Calculated properties

Within DFT (r2SCAN), a free-standing 2D crystal of antimony(III) bromide [C2/m] (1 layer) is found to have a calculated band gap of 2.8 eV. In the lab, PtTe2 (1T monolayer, P-3m1) shows a band gap of 0.51 eV (monolayer, film, scanning tunneling spectroscopy). Within r²SCAN+D3(BJ)-ATM+SOC, PtTe2 [P-3m1] is found to have a calculated band gap of 0.0 eV. BiSbS3 [Cm] was studied in GW (G₀W₀@PBE), where its calculated band gap equals 1.4 eV. Experimentally, bulk TiO2 (phase not stated) has a band gap of 3.0 eV (298 K). baddeleyite-type titania(0 0 1) surface (10.0 Å film) was studied in WC, where its calculated band gap equals 2.7 eV. Within DFT (r2SCAN), VTiNb2O8 [Cm] is found to have a calculated band gap of 0.0 eV. Within GFN1-xTB (tight binding), ordered Sn0.25Si0.75C [Cm] is found to have a calculated band gap of 0.0 eV. Within DFT (r2SCAN), InAgK2Br6 [Fm-3m] is found to have a calculated band gap of 0.7 eV. Mg2AsCl(11-20) surface [R3m] (6.5 Å film) was studied in hybrid DFT (HSE06), where its calculated band gap equals 1.3 eV. Within revPBE, FeTi2S4 [C2/m] is found to have a calculated band gap of 0.0 eV. Measurements on Ga3P2Sb (alloy, F-43m) find a band gap of 1.7 eV (film, spectroscopic ellipsometry). Ga3P2Sb(0 1 0) surface [Imm2] (12.2 Å film) was studied in DFT-PBE, where its calculated band gap equals 0.5 eV. AlInScN3 [I4mm] was studied in DFT-PBE, where its calculated band gap equals 0.9 eV. A free-standing 2D crystal of VPBr [P63mc] (1 layer) was studied in r²SCAN+rVV10, where its calculated band gap equals 0.0 eV.